| crystal | space group | system | functional | result | observed |
|---|---|---|---|---|---|
| YPd2Sn | Fm-3m, no. 225 | - | LDA | N(E) within ~0.2 eV of EF 0.510 states/eV per atom; average vF 5.090 10⁵ m/s | - |
| Hf3TiNi4Sn4 | P-43m | - | PET-OMAD-S (machine-learned potential) | bulk elastic modulus 122 GPa | - |
| fluorite-type NiSi2 | - | at p = 20 GPa | GGA-PBEsol | unit-cell edge length a 5.214 Å; calculated density 5.382 g cm⁻³; mean nearest-neighbour distance 2.258 Å; shortest Si nearest-neighbour distance 2.258 Å; maximum distance from Si to its first-shell neighbors 2.258 Å; dilatation ΔV/V -9.475 % | NiSi2 (C1, Fm-3m) at ambient pressure: density = 4.859 g/cm³ (X-ray); NiSi2 (cubic Fm-3m) at ambient pressure: a = 5.406 Å (diffraction) |
| CsCl-type YCu | - | - | GGA-PBE | ν_VRH 0.286; longitudinal sound velocity vl (polycrystalline) 4.469 km/s; transverse elastic wave velocity in the polycrystal 2.446 km/s; θD from elastic constants 294.5 K | Poisson's ratio = 0.3 (from measured elastic constants); YCu (Pnma): Debye temperature = 260 K (calorimetric, calorimetry 2-80 K) |
| VNbN2 | P-6m2, no. 187 | - | GGA-PBEsol | volume per atom 9.6 Å³/atom | - |
| antifluorite Na2Te | - | -3% [001] uniaxial strain, lateral dimensions fixed | GW (G0W0 from PBE) | calculated energy band gap 3.54 eV | - |
| YPt5 | P6/mmm, no. 191 | - | GGA-PBEsol | c-axis resistivity–mean free path product 6.555 10⁻¹⁶ Ω m² | - |
| AgCuSn2 | P-3m1, no. 164 | - | GGA-PBEsol | elastic constant C13 55.73 GPa; elastic constant C33 136.0 GPa; elastic constant C44 40.35 GPa; unscreened plasma energy averaged over polarisation directions 7.493 eV; Drude ħω_p (ab-plane component) 8.059 eV; c-axis Drude plasma frequency 6.207 eV | - |